Calculated properties

Crystal, Space group, Case, Functional, Result, lab value
Ce3V2N7, I4/mmm, -, DFT (r2SCAN), volume 11.9 Å³/atom, -
Y2Mg3Rh8Bi3, P4/mmm, -, DFT (r2SCAN), density 10.17 g/cm³; cohesive energy 4.48 eV/atom; states at Fermi level 0.37 per eV per atom, -
ordered LiI0.5Br0.5, I-42d, -, DFT (r2SCAN), net moment 0.00 μB/atom, -
NaCaSbTe3, Cm, -, r2SCAN+rVV10, net moment 0.00 μB/atom, -
KNiCoSe2, C222, -, r2SCAN+rVV10, energy of formation -0.62 eV/atom, -
TlVF6, R-3, -, an optimally tuned hybrid (PBE-based), tuned share of exact exchange at short range 54.5 %; spread of the Wannier function that it's tuned on 6.23 Å², -
LiBPO4F, P21, compare: mixture, DFT (PBE), volume in PBE 12.06 Å³ per atom; formation energy in PBE -2.441 eV per atom, -
Rb2LiCrF6, Fm-3m, -, r2SCAN+U, density 4.20 g/cm³; energy above competing phases 7 meV/atom, -
Cr2VWO8, C2/m, -, r2SCAN+U, density 6.29 g/cm³; energy above competing phases 6 meV/atom, -
CuInP2Se6, P31c, -, DFT (PBE), net moment 0.00 μB/atom, -
BaB2O4, Pbcn, -, r2SCAN+rVV10, bulk modulus 68 GPa, BaB2O4 (phase not stated): bulk modulus = 60.6 GPa
TlIO4, I41/a, -, DFT (r2SCAN), volume 18.4 Å³/atom, -
Li7CuF9, P1, -, DFT (r2SCAN), energy above competing phases 39 meV/atom, -
Ni2Mn3O8, C2/m, -, DFT (PBE), volume 10.0 Å³/atom, -
Li2Hg4O3, Fmm2, -, DFT (r2SCAN), density 9.04 g/cm³; energy above competing phases 48 meV/atom; cohesive energy 2.37 eV/atom, -
ZrP2, Pnma, -, DFT (r2SCAN), bulk modulus 131 GPa, -
CaMgP2Se6, Pc, -, r2SCAN+rVV10, volume 23.6 Å³/atom, -
cubic perovskite NaMgF3, -, -, DFT (r2SCAN), shear modulus 48.4 GPa; Young's modulus 121 GPa, "NaMgF3 (Pnma): shear modulus = 46.7 GPa (single crystal, Brillouin spectroscopy)"
CrMn3P4, Pm, -, DFT (PBE), density 5.84 g/cm³; energy above competing phases 5 meV/atom; cohesive energy 4.32 eV/atom; states at Fermi level 0.50 per eV per atom, -
CsFeTiO4, P321, -, r2SCAN+U, volume 19.4 Å³/atom, -
MnAuSb, I-4m2, -, DFT (r2SCAN), density 9.27 g/cm³; energy above competing phases 195 meV/atom; cohesive energy 3.10 eV/atom; states at Fermi level 0.10 per eV per atom, -
MnPS3, C2/m, -, r2SCAN+rVV10, net moment 0.00 μB/atom, -
Y2ScPt3, Immm, -, DFT (r2SCAN), energy above competing phases 5 meV/atom; states at Fermi level 0.57 per eV per atom, -
CsCl-type TlBr, Pm-3m, -, DFT (r2SCAN), energy of formation -0.97 eV/atom, formation enthalpy = -173 kJ/mol (CsCl type)
Ti3F11, C2, -, r2SCAN+U, net moment 0.07 μB/atom, -
SrCa(CO3)2, R-3, -, hybrid DFT (HSE06), net moment 0.00 μB/atom, -
Ta2Fe3Co3, P-4m2, -, DFT (r2SCAN), largest atomic moment 3.17 μB; magnetisation 1.39 T; size of the spin polarisation at Fermi level 46 %; lead of parallel spins over the best other order 100 meV per magnetic atom, -
Sc2CuHg, Fm-3m, -, DFT (r2SCAN), volume 19.3 Å³/atom, -
YCrV2O6, C2/c, -, DFT (PBE), theoretical band gap 0.38 eV, -
CsPtBr3, Pm-3m, -, DFT (r2SCAN), energy of formation -0.96 eV/atom, -
LiCo2O4, Imma, element: Li, r2SCAN+U, energy above rivals once emptied of Li 242 meV per atom, -
ThUOs2B6, P-6m2, -, DFT (PBE), energy of formation -0.49 eV/atom, -